According to DFT-r2SCAN, SrPbGeO5 (space group P-1, No. 2) has a volume of 14.4 Å³/atom.
At the DFT-r2SCAN level, ThSc2Mg (space group P4/mmm, No. 123) shows a volume of 25.8 Å³/atom.
According to DFT-HSE06, ScInS3 (space group I4_1/amd, No. 141) has a volume of 23.4 Å³/atom.
At the DFT-r2SCAN level, ScTi3N4 (space group R-3m, No. 166) shows a volume of 9.9 Å³/atom.
According to r²SCAN+rVV10, β-gallium selenide (space group P6_3/mmc, No. 194) has a volume of 24.6 Å³/atom. Experimentally, GaSe (P63/mmc) has a volume of 24.13 Å³/atom (diffraction).
At the r²SCAN+rVV10 level, chalcopyrite lithium indium telluride (space group I-42d, No. 122) shows a volume of 32.8 Å³/atom.
At the r²SCAN+rVV10 level, TlPb3Se4 (space group Pm-3m, No. 221) shows a volume of 28.5 Å³/atom.
According to rev-vdW-DF2, Bi3AsTe6 (space group R3m) has a volume of 33.1 Å³/atom.
At the DFT-r2SCAN level, LaMn4Al8 (space group I4/mmm, No. 139) shows a volume of 16.2 Å³/atom.
According to DFT-r2SCAN, Sc3HfN4 (space group Cmmm, No. 65) has a volume of 11.4 Å³/atom.
At the r²SCAN+rVV10 level, Ba4SiP4 (space group P-43n, No. 218) shows a volume of 30.7 Å³/atom.
According to r²SCAN+rVV10, CsNa2P (space group Pmmn, No. 59) has a volume of 31.1 Å³/atom.